First-principles data

## In3Ni4Y2 (space group P-3m1)
HLE17 results
density of states within about 0.2 eV of the Fermi level: 0.640 states/eV per atom

## IrZrSi (space group P-62m)
r2SCAN meta-GGA results
volume: 16.0 Å³/atom

## WLuF6 (space group Fm-3m), on the lattice of ScWF6
WC results
computed band gap: 0.00 eV

## ZrRuFeGe (space group F-43m)
RPA@r2SCAN results
formation energy: -0.44 eV/atom

## ScBaSiF (space group P4/nmm)
DFT-LDA results
remark: doubtful
hole mass (harmonic mean over directions): 0.922 m_e

## SbAs3Te6 (space group P21/m), +1.2% biaxial strain in the (001) plane
HSE06 hybrid DFT results
computed band gap: 0.67 eV

## WSe2 (space group P-6m2), +5.4% shear strain between [11-20] and [1-100]
mTASK results
computed smallest direct gap: 1.692 eV
observed: unstrained WSe2 (2H, P63/mmc): smallest direct gap 1.78 eV (single crystal, 117 K, A exciton series limit, n = 2 to 5, thickness above 200 nm, exciton absorption series)

## Hf2CrMn3 (space group R-3m), +1.2% biaxial strain in the (10-10) plane
PET-OMat-S (machine-learned potential) results
energy relative to the unstrained cell: 3.125 meV/atom
mean in-plane stress, positive in tension: 2.889 GPa

## SnF2 (space group P4/nmm)
DFT (PBEsol) results
computed band gap: 2.77 eV

## In3HfTi12 (space group Imm2), at 1.5 GPa
PET-MAD-S 1.6 (machine-learned potential) results
volume: 18.0 Å³/atom

## CuHfSi (space group P63/mmc)
DFT (PBEsol) results
density of states within about 0.2 eV of the Fermi level: 0.349 states/eV per atom

## C4H9PO4S (space group Pc)
r2SCAN0 results
computed band gap: 6.34 eV

## SnAg2MgS4 (space group I222)
PET-OMAD-S (machine-learned potential) results
remark: without LO-TO splitting
highest zone-center phonon: 370 cm-1

## C3H5N3O8 (space group Cmc21), at 8 GPa
HISS results
remark: doubtful
electron effective mass: 6.07 m_e

## Na2SrSiTe4 (space group I222)
DFT (PBEsol) results
hole mass (harmonic mean over directions): 0.681 m_e

## Al3PtFe2 (space group P4/mmm), -2% uniaxial strain along [100]
r2SCAN meta-GGA results
volume: 12.3 Å³/atom

## MnPt (space group P4/mmm), +3% biaxial strain in the (100) plane, other dimensions held
HSE06 hybrid DFT results
largest spin moment on one atom: 4.358 μB
observed: unstrained MnPt (P4/mmm): ordered moment 4.3 μB (powder, for Mn, 295 K, neutron diffraction)

## Sc3Si (space group Pm-3m)
mBEEF results
volume: 20.2 Å³/atom

## PbZrSn2O6 (space group P4mm), at 2.5 GPa
HSE06 hybrid DFT results
volume: 13.8 Å³/atom

## IrNaCs2O6 (space group Fm-3m)
DFT (PBEsol) results
remark: without LO-TO splitting
highest zone-center phonon: 758 cm-1

## BaGe3O4 (space group P-62c)
MACE-MPA-0 (machine-learned potential) results
lowest optical phonon at the zone centre (negative if imaginary): 59.08 cm⁻¹

## C18H10Te2 (space group P21/c)
r2SCAN+D4 results
hole mass (harmonic mean over directions): 2.746 m_e

## Ca2Pd2Ag (space group C2/c)
MACE-MPA-0 (machine-learned potential) results
lowest optical phonon at the zone centre (negative if imaginary): 53.80 cm⁻¹

## LiCdInTe2Se (space group P1), P1 order with 56% unlike pairs
PET-OMAD-S (machine-learned potential) results
transverse speed of sound in a polycrystal: 1.493 km/s
elastic Debye temperature: 159.4 K